Calculations on tetragonal ZrSrSb (No. 139) (biaxial ε<sub>∥</sub> = +1.2%, (001) plane) with TM yield an electronic DOS in a window of about ±0.2 eV centered on the Fermi energy of 1.022 states/eV per atom, a ΔE vs. the undeformed cell of 2.583 meV atom⁻¹ and a mean in-plane stress (negative in compression) of 1.177 GPa. Calculations on trigonal RuCrV<sub>2</sub>N<sub>4</sub> (No. 156) (uniaxial [1-100] strain of -1.2%) with r²SCAN-L yield an electronic DOS in a window of about ±0.2 eV centered on the Fermi energy of 0.627 states/eV per atom. With HSE06, we obtain for orthorhombic Au<sub>2</sub>YMg (No. 38) an electronic DOS in a window of about ±0.2 eV centered on the Fermi energy of 0.450 states/eV per atom, an average v<sub>F</sub> of 6.029 10⁵ m/s, a shear modulus (VRH average) of 23.01 GPa, a Young's modulus (Voigt–Reuss–Hill average) of 62.73 GPa, a total energy with respect to the P63/mmc structure of 105.4 meV atom⁻¹ and a Hill-averaged Poisson ratio of 0.363. With PBEsol, we obtain for monoclinic Ag<sub>4</sub>Au<sub>3</sub>Mg<sub>2</sub> (No. 12) (pressurized to 20 GPa) an electronic DOS in a window of about ±0.2 eV centered on the Fermi energy of 0.220 states/eV per atom. With HSE12s, we obtain for trigonal Pt<sub>2</sub>TiSi<sub>6</sub> (No. 164) an electronic DOS in a window of about ±0.2 eV centered on the Fermi energy of 0.334 states/eV per atom. With SCAN, we obtain for tetragonal Rh<sub>6</sub>CrY (No. 123) an electronic DOS in a window of about ±0.2 eV centered on the Fermi energy of 0.784 states/eV per atom. Calculations on Cu3Au-type Cu<sub>3</sub>Pd (under uniaxial strain of +1.5% in the [110] direction, other dimensions fixed) with OFR2 (remark: doubtful: the k-mesh, or the interpolation on it, may be too coarse) yield an electronic DOS in a window of about ±0.2 eV centered on the Fermi energy of 0.382 states/eV per atom and an average v<sub>F</sub> of 6.887 10⁵ m/s. Calculations on Ga5As2Bi3 (I-4m2) with PBEsol yield an electronic DOS in a window of about ±0.2 eV centered on the Fermi energy of 0.092 states/eV per atom. Calculations on hexagonal Au<sub>2</sub>Ti (No. 191) with optB86b-vdW yield an electronic DOS in a window of about ±0.2 eV centered on the Fermi energy of 0.724 states/eV per atom and an average v<sub>F</sub> of 4.214 10⁵ m/s. Calculations on tetragonal Pt<sub>2</sub>Zr<sub>3</sub>Mg (No. 123) with PBEsol yield an electronic DOS in a window of about ±0.2 eV centered on the Fermi energy of 0.966 states/eV per atom, a shear modulus (VRH average) of 28.09 GPa, a Young's modulus (Voigt–Reuss–Hill average) of 78.51 GPa, an elastic stiffness c11 of 163.1 GPa, an elastic stiffness c12 of 144.1 GPa and an elastic stiffness c13 of 104.2 GPa. With SCAN, we obtain for cubic SnMg<sub>7</sub> (No. 225) (biaxial ε<sub>∥</sub> = +2%, (001) plane) an electronic DOS in a window of about ±0.2 eV centered on the Fermi energy of 0.381 states/eV per atom. With MGGAC, we obtain for tetragonal Al<sub>5</sub>IrFe<sub>4</sub> (No. 123) an electronic DOS in a window of about ±0.2 eV centered on the Fermi energy of 0.752 states/eV per atom, a spin polarization near the Fermi level of -59.88 % and a largest local magnetic moment (spin contribution) of 2.285 μ_B. With HSE06, we obtain for tetragonal GaNi<sub>6</sub>Al (No. 123) an electronic DOS in a window of about ±0.2 eV centered on the Fermi energy of 0.219 states/eV per atom, a spin polarization near the Fermi level of 16.49 % and a largest local magnetic moment (spin contribution) of 0.516 μ_B. Calculations on orthorhombic Mo<sub>3</sub>NP (No. 63) with PBEsol yield an electronic DOS in a window of about ±0.2 eV centered on the Fermi energy of 0.738 states/eV per atom. Calculations on Ti2MnPd2CoAl2 (P-4m2) with PBEsol yield an electronic DOS in a window of about ±0.2 eV centered on the Fermi energy of 0.615 states/eV per atom and a spin polarization near the Fermi level of -9.00 %. With r2SCAN, we obtain for hexagonal barium ruthenium trioxide (BaRuO<sub>3</sub>) (No. 186) an electronic DOS in a window of about ±0.2 eV centered on the Fermi energy of 0.685 states/eV per atom. Calculations on orthorhombic ZnAuAgPd<sub>2</sub> (No. 63) with HSE12s yield an electronic DOS in a window of about ±0.2 eV centered on the Fermi energy of 0.222 states/eV per atom. Calculations on cubic AgLa<sub>2</sub>Si (No. 225) with r²SCAN+rVV10 yield an electronic DOS in a window of about ±0.2 eV centered on the Fermi energy of 0.920 states/eV per atom and an average v<sub>F</sub> of 2.521 10⁵ m/s. With PBEsol, we obtain for monoclinic InSbS<sub>2</sub> (No. 10) an electronic DOS in a window of about ±0.2 eV centered on the Fermi energy of 0.150 states/eV per atom. Calculations on orthorhombic Ir<sub>4</sub>FeRu (No. 47) with optB88-vdW yield an electronic DOS in a window of about ±0.2 eV centered on the Fermi energy of 1.025 states/eV per atom, a spin polarization near the Fermi level of -1.20 % and a largest local magnetic moment (spin contribution) of 2.187 μ_B. With r2SCAN, we obtain for tetragonal Al<sub>2</sub>CoRu<sub>2</sub> (No. 139) an electronic DOS in a window of about ±0.2 eV centered on the Fermi energy of 0.345 states/eV per atom, a spin polarization near the Fermi level of -1.40 % and a largest local magnetic moment (spin contribution) of 2.277 μ_B. With HISS, we obtain for A15 Nb3Al (Pm-3n) (at 1.5 GPa) an electronic DOS in a window of about ±0.2 eV centered on the Fermi energy of 1.220 states/eV per atom. Calculations on trigonal Al<sub>2</sub>MoTi<sub>3</sub> (No. 164) (uniaxial [0001] strain of +0.75%) with r²SCAN+rVV10 (remark: doubtful: the average over energy may be far from the value at the Fermi level itself, and can even change the other way) yield an electronic DOS in a window of about ±0.2 eV centered on the Fermi energy of 0.404 states/eV per atom. Calculations on tetragonal dibismuth tetroxide (BiO<sub>2</sub>) (No. 136) with r2SCAN yield an electronic DOS in a window of about ±0.2 eV centered on the Fermi energy of 0.360 states/eV per atom and a total energy with respect to the C2/c structure of 87.95 meV atom⁻¹. Calculations on C15 ZrFe2 (Fd-3m) with r2SCAN yield an electronic DOS in a window of about ±0.2 eV centered on the Fermi energy of 0.580 states/eV per atom, a spin polarization near the Fermi level of 5.80 % and a largest local magnetic moment (spin contribution) of 2.432 μ_B. Experiment gives it an ordered moment of 2.11 μB (single crystal, for Fe, 4.2 K, polarized and unpolarized neutron diffraction). With WC, we obtain for CsPtF6 (R-3m) (-3% uniaxial strain along [1-100]) (remark: doubtful: the cells may differ in a second way, such as a distortion that only some of them made, so their differences needn't come from the stated change) an electronic DOS in a window of about ±0.2 eV centered on the Fermi energy of 1.428 states/eV per atom, a ΔE vs. the undeformed cell of -2.164 meV atom⁻¹ and a uniaxial stress (+ tensile, − compressive) of -0.750 GPa. With BLYP, we obtain for monoclinic Mo<sub>3</sub>W (No. 10) (uniaxial [001] strain of +0.75%) an electronic DOS in a window of about ±0.2 eV centered on the Fermi energy of 0.628 states/eV per atom and an average v<sub>F</sub> of 6.985 10⁵ m/s. With r2SCAN, we obtain for orthorhombic Sn<sub>3</sub>NiRu<sub>2</sub> (No. 65) an electronic DOS in a window of about ±0.2 eV centered on the Fermi energy of 0.536 states/eV per atom, a shear modulus (VRH average) of 74.44 GPa, a Young's modulus (Voigt–Reuss–Hill average) of 191.3 GPa, a Hill-averaged Poisson ratio of 0.285, a longitudinal sound speed in the polycrystalline material of 5.207 km/s and an aggregate shear-wave velocity V<sub>S</sub> of 2.856 km/s. With HSEsol, we obtain for tetragonal Ga<sub>4</sub>V<sub>2</sub>Sc (No. 139) an electronic DOS in a window of about ±0.2 eV centered on the Fermi energy of 0.310 states/eV per atom, a shear modulus (VRH average) of 96.84 GPa, a Young's modulus (Voigt–Reuss–Hill average) of 237.0 GPa, an elastic stiffness c11 of 249.4 GPa, an elastic stiffness c12 of 123.8 GPa and an elastic stiffness c13 of 62.91 GPa. With r2SCAN, we obtain for monoclinic AlPt<sub>2</sub>Pd<sub>4</sub>La<sub>2</sub> (No. 12) (uniaxial [001] strain of +2.4%) an electronic DOS in a window of about ±0.2 eV centered on the Fermi energy of 0.360 states/eV per atom, a ΔE vs. the undeformed cell of 3.417 meV atom⁻¹ and a uniaxial stress (+ tensile, − compressive) of 2.425 GPa. Calculations on tetragonal Ag<sub>2</sub>Ni<sub>5</sub>Sb (No. 139) with LAK yield an electronic DOS in a window of about ±0.2 eV centered on the Fermi energy of 0.738 states/eV per atom. With r²SCAN+rVV10+SOC, we obtain for MgIr2Pb2 (Pmmn) an electronic DOS in a window of about ±0.2 eV centered on the Fermi energy of 0.428 states/eV per atom.